{"compound": "VPt", "space_group": "P4/mmm", "system": "+2% biaxial strain in the (001) plane", "method": "HSE12s+SOC", "min. optical phonon freq. at Γ (imag. as negative) [cm⁻¹]": 173.3}
{"compound": "Y₂ZrAs₃", "space_group": "I4/mmm, No. 139", "method": "r2SCAN", "min. optical phonon freq. at Γ (imag. as negative) [cm⁻¹]": 85.02}
{"compound": "Sr₂LaFeO₆", "space_group": "Fm3̄m, No. 225", "method": "HSE06", "remark": "not the ground state; doubtful: two programs disagree under PBEsol", "min. optical phonon freq. at Γ (imag. as negative) [cm⁻¹]": -158.2}
{"compound": "ZnTe", "space_group": "P-3m1", "method": "rev-vdW-DF2", "min. optical phonon freq. at Γ (imag. as negative) [cm⁻¹]": 30.32, "Tr(κ_L)/3 at room temperature [W/(m·K)]": 4.241, "in-plane (⊥ c) lattice thermal conductivity at room temperature [W/(m·K)]": 5.893, "c-axis phonon thermal conductivity κ_ph at room temperature [W/(m·K)]": 0.937, "κ_l,avg (300 K, no isotope scattering) [W/(m·K)]": 4.300, "expt.": "ZnTe (F-43m): thermal conductivity = 18 W/(m K) (300 K); ZnTe (cubic, F-43m): thermal conductivity = 0.18 W/(cm K), or 18 W/(m K) (300 K)"}